DFT results

Task: estimate the DFT-r2SCAN result for Sc2O (I4_1/amd).
Answer: V/N 16 Å^3/atom

Q: What does DFT-r2SCAN give for BeBiO3 (R3)?
A: The V/N is 12 Å^3/atom.

Q: What does DFT-r2SCAN give for TaNb2V2 (Cmcm)?
A: The DOS near EF (about ±0.4 eV) is 1.496 states/eV per atom, the highest Gamma-point phonon wavenumber of the calculated cell is 238.7 cm⁻¹ and the energy of mixing ΔE_mix (reference states: Ta3V2 and Nb3V2, both in space group I4/mmm) is 6.742 meV atom⁻¹.

Task: estimate the DFT-HSE06 result for BaScGeF (P4/nmm) (+2% (110) biaxial strain).
Answer: calculated smallest valence-to-conduction band gap at the same k-point 1.387 eV

Task: estimate the evGW0@r²SCAN result for Y2Sc2AlN5 (R-3m).
Answer: calculated smallest valence-to-conduction band gap at the same k-point 2.097 eV

Task: estimate the r²SCAN+D3(BJ) result for CaAgSCl (R-3m) (same cell size and shape as CaAgSeCl) (remark: without LO-TO splitting).
Answer: highest phonon wavenumber at q = 0 (without LO–TO splitting) 290 cm⁻¹

Task: estimate the r²SCAN+D3(BJ) result for Ta2CO (P3m1) (on the lattice of Ta2CN).
Answer: ρλ along the c-axis 85.13 10⁻¹⁶ Ω m²

Task: estimate the PBEsol+DMFT result for RbTl2NbSe4 (I-42m).
Answer: max. long-lived d moment (PM state) 0.000 Bohr magnetons and maximum equal-time d-shell moment 1.672 Bohr magnetons

Task: estimate the DFT-r2SCAN result for Pt2Ni4AlGe5 (I4/mmm).
Answer: DOS near EF (about ±0.4 eV) 0.404 states/eV per atom

Q: What does DFT-r2SCAN give for ordered CoPSe0.25S0.75 (R3)?
A: The electron effective mass m* is 3.32 m_0.

Q: What does vdW-DF3-opt2 give for BaCaMgTe3 (Cmcm) (-1.5% (100) biaxial strain)?
A: The calculated E_gap is 1.3 eV.

Q: What does DFT-r2SCAN give for CePdSb (P6_3/mmc)?
A: The frequency of the lowest Γ-point optical mode (negative values denote imaginary frequencies) is -44.06 cm⁻¹.

Task: estimate the DFT-r2SCAN result for VPd (Pmma).
Answer: DOS near EF (about ±0.2 eV) 1.200 states/eV per atom and average band velocity magnitude at EF 2.888 10⁵ m/s

Q: What does DFT-r2SCAN give for CsPbSbBr6 (P312)?
A: The V/N is 44 Å^3/atom.

Task: estimate the DFT-PBEsol result for Co3PtN (Pm-3m) (-2% (001) biaxial strain).
Answer: V/N 10 Å^3/atom

Task: estimate the optPBE-vdW result for tungsten oxytrichloride (Cmcm).
Answer: formation energy per atom -1.3 eV/atom
Measurements on WOCl3 (phase not stated) find a formation enthalpy of -694.1 kJ/mol, or -1.439 eV/atom (single crystal).

Q: What does DFT-HSE06 give for MgSnTe2 (R-3m) (1.5 GPa)?
A: The calculated E_gap is 0.0 eV.

Task: estimate the rMS-RPBEl result for ordered AgAlSe1.5S0.5 (C2).
Answer: formation energy per atom -0.6 eV/atom

Q: What does SevenNet-0 (machine-learned potential) give for Ca3ZnAl3Sn2 (P-62m) (remark: without LO-TO splitting)?
A: The highest phonon wavenumber at q = 0 (without LO–TO splitting) is 258 cm⁻¹.

Q: What does DFT-HSE06 give for β-tin (I4_1/amd) (uniaxial strain ∥ [100]: -1.2%)?
A: The V/N is 27 Å^3/atom.
As measured, unstrained Sn (I41/amd) has a volume of 27.06 Å³/atom (298 K, diffraction).

Q: What does HSE03 give for BeZnGeSiAs4 (I-4) (remark: without LO-TO splitting)?
A: The highest phonon wavenumber at q = 0 (without LO–TO splitting) is 509 cm⁻¹.

Q: What does DFT-PBEsol give for MgHgZnSe3 (Cm)?
A: The polycrystalline shear wave velocity is 1.769 km s⁻¹ and the elastic Debye temperature θD is 200.8 K.

Task: estimate the MACE-MPA-0 (machine-learned potential) result for stannite copper zinc germanium sulfide.
Answer: V/N 19 Å^3/atom

Task: estimate the GW (G₀W₀@r²SCAN) result for RbNa2SbSeS3 (Cm).
Answer: calculated smallest valence-to-conduction band gap at the same k-point 4.070 eV